Computed values

When K2Ta2WO9 in P3m1 is calculated with HSE06 hybrid DFT, the calculated smallest direct gap is 3.38 eV and the calculated SOC-corrected band gap is 3.03 eV. When NbO2F in P4/mmm is calculated with r2SCAN meta-GGA, the volume per atom is 15.2 Å3/atom. When KNaB2O4 in R3 is calculated with r2SCAN meta-GGA, the ρ_calc is 2.44 g cm⁻³, the energy above the lowest-energy combination of other phases is 27 meV/atom and the E_coh is 5.61 eV per atom. We ran HSE06 hybrid DFT on CaAl2O(BO3)2 in R32 and found that its calculated VBM–CBM gap is 6.53 eV. We ran r2SCAN meta-GGA on Y2Rh3PdPb2 in P-4m2 and found that its ρ_calc is 10.96 g cm⁻³, its E_coh is 4.90 eV per atom and its Fermi-level density of states is 0.603 per eV per atom. We ran r2SCAN meta-GGA on V3Ni4P4 in Pm (remark: the magnetic order is undecided) and found that its highest magnetic moment on any atom is 1.13 Bohr magnetons, its J_s is 0.26 T, its magnitude of the spin polarization at the Fermi level is 48 % and its magnetic energy difference ΔE = E_other − E_FM (lowest-energy other order) is 3.6 meV per magnetic atom. We ran r2SCAN meta-GGA on AlVBPO8 in P2 and found that its static dielectric constant is 5.4. When orthorhombic MoTe2 is calculated with r2SCAN+rVV10, the net spin moment is 0.00 μ_B/atom. When K4AgGaS4 in I222 is calculated with r2SCAN meta-GGA, the heat of formation is -1.15 eV per atom. When Tl2Se3 in C2/c is calculated with r2SCAN meta-GGA (remark: without LO-TO splitting), the maximum zone-center phonon frequency (no LO-TO splitting) is 252 cm^-1. We ran r2SCAN meta-GGA on RbAu3Te2 in P-3m1 and found that its ρ_calc is 7.55 g cm⁻³, its energy above the lowest-energy combination of other phases is 21 meV/atom and its E_coh is 3.00 eV per atom. When Sr3W2O9 in C2/c is calculated with an optimally tuned hybrid (PBE-based), the tuned amount of Fock exchange in the short range is 23.9 % and the mean-square spread of the Wannier orbital chosen for optimal tuning is 1.24 Å². When HgUO4 in Cmmm is calculated with r2SCAN meta-GGA, the heat of formation is -2.29 eV per atom. When LiAl7Si2N10 in Pca2_1 is calculated with DD-r2SCANH, the offset of the lowest direct gap above the band gap computed with DD-r²SCANH is 0.54 eV. We ran r2SCAN meta-GGA on Rb3Lu2(AsO4)3 in C2 and found that its ρ_calc is 5.56 g cm⁻³ and its E_coh is 4.97 eV per atom. When ScPd4PtH4 in Cmmm is calculated with DFT (PBEsol), the calculated VBM–CBM gap is 0.00 eV. When TlSnF5 in P4/m is calculated with HSE06 hybrid DFT, the calculated smallest direct gap is 5.63 eV. When PbSnF4 in Aem2 is calculated with HSE06 hybrid DFT, the calculated VBM–CBM gap is 4.29 eV. In experiments on PbSnF4 (fluorite, Fm-3m), the band gap is 3.5 eV (quenched to room temperature). We ran r2SCAN meta-GGA on Ti2In5 in P4/mbm and found that its transport spin polarisation P_t (negative for minority spin) is 0.0 %, its smallest principal plasma frequency is 1.81 eV, its plasma frequency maximized over polarization directions is 2.96 eV, its ρ × λ is 36.0 10⁻¹⁶ Ω m², its resistivity times electron mean free path along the axis where the product is smallest is 22.6 10⁻¹⁶ Ω m² and its highest ρλ among the transport axes is 51.0 10⁻¹⁶ Ω m². When ErCCl in C2/m is calculated with r2SCAN+rVV10, the volume per atom is 19.0 Å3/atom. When NiHgIn4 in Cmmm (without spin polarization) is calculated with r2SCAN meta-GGA, the ρ_calc is 8.46 g cm⁻³, the E_coh is 2.51 eV per atom and the Fermi-level density of states is 0.296 per eV per atom. When Bi2Si2O7 in C2/m is calculated with HSE06 hybrid DFT, the net spin moment is 0.00 μ_B/atom. When CsPt2S3 in R-3m is calculated with HSE06 hybrid DFT, the calculated VBM–CBM gap is 2.18 eV. When Cs2W3O9(TeO3) in P6_3 is calculated with r2SCAN, for one domain at 0 K, the absolute value of the piezoelectric charge constant d_33 along the c axis is 23.2 pC/N. When Sr2GeC3H2 in P-3m1 is calculated with r2SCAN meta-GGA, the volume per atom is 16.8 Å3/atom. We ran r2SCAN meta-GGA on ZrPtSi in F-43m and found that its pressure coefficient of the highest zone-center phonon frequency is 3.10 cm⁻¹ per GPa, its Grüneisen constant of the highest-wavenumber vibration at the Brillouin zone centre is 1.95, its Raman pressure coefficient ∂ω/∂p (highest-frequency Raman line) is 3.10 cm⁻¹ per GPa, its minimum Grüneisen parameter of zone-center modes above 50 cm⁻¹ is 1.95, its bulk modulus K under hydrostatic loading is 166 GPa and its highest Γ-point phonon frequency without LO–TO splitting is 264 cm^-1. When Sr4NiAg in Pmc2_1 is calculated with r2SCAN, for the best-conducting or the mean polarisation, the lowest plasmon resonance energy (max-conductivity or avg. polarization) is 4.92 eV. When U2Zr3Sn4 in P6_3/mcm is calculated with r2SCAN meta-GGA, the calculated VBM–CBM gap is 0.00 eV. We ran r2SCAN meta-GGA on elpasolite K2NaAlF6 and found that its ratio of maximum to minimum directional lattice thermal conductivity at 300 K from the Boltzmann transport equation with the r2SCAN functional is 1.00, its smallest principal value of the lattice thermal conductivity tensor at 300 K from the Boltzmann transport equation with r²SCAN is 1.87 W/(m K), its average phonon broadening relative to mode frequency at 300 K from the BTE with the r2SCAN functional is 6.2 %, its phonon thermal conductivity κ_ph in the direction where it is highest, from the Boltzmann equation with r2SCAN at 300 K is 1.87 W/(m K), its phonon MFP at 50% of cumulative κ_L at 300 K from the Boltzmann transport equation with r2SCAN is 13.0 nm and its average LTC at 300 K excluding isotope scattering, from r2SCAN Boltzmann transport calculations is 1.87 W/(m K). We ran Boltzmann equation in PET-MAD, on a structure that the potential relaxed and DFT didn't on LuY3O6 in Ia-3 (temperature: 300) and found that its κ_C/(κ_P + κ_C) at 300 K (phonon BTE, ML potential) is 7 %, its relative weight of the four-phonon channel in the scattering of phonons that carry heat, from MLIP-based Boltzmann transport at 300 K is 2 % and its phonon mean-free-path at a normalised accumulated thermal conductivity of 0.5 at 300 K (Peierls–Boltzmann equation, ML interatomic potential) is 114.4 nm. When SrO in P6_3/mmc is calculated with optB86b-vdW, the volume per atom is 16.8 Å3/atom. In the lab, SrO (Fm-3m) shows a volume of 17.18 Å³/atom (diffraction). When Sr3As10P4 in P2_1/c is calculated with r2SCAN, of the electrons alone, at long wavelengths, the birefringence is 0.252 and the RI is 3.139.